Calculated properties

ZrCu2As2 (space group Cmcm) | r2SCAN | volume: 16 Å³ per atom
TiNbMoB6 (space group R3m) | r2SCAN | volume: 9 Å³ per atom
hexagonal GeO₂ | r2SCAN | volume: 14 Å³ per atom [observed: volume 13.53 Å³/atom (diffraction)]
RbTaWO₆ (space group Ima2) | r2SCAN | volume: 16 Å³ per atom
Lu₂HfO₄I₂ (space group I4/mmm) | r2SCAN+D4 | volume: 18 Å³ per atom
Li₂CaO₂ (space group P-3m1) | BEEF-vdW | volume: 11 Å³ per atom
Ti₉Mo₂Re₆Cd₂ (space group I4/mmm) | r2SCAN+rVV10 | volume: 16 Å³ per atom
CsBi₂F₇ (space group Pmmn) | r2SCAN | volume: 19 Å³ per atom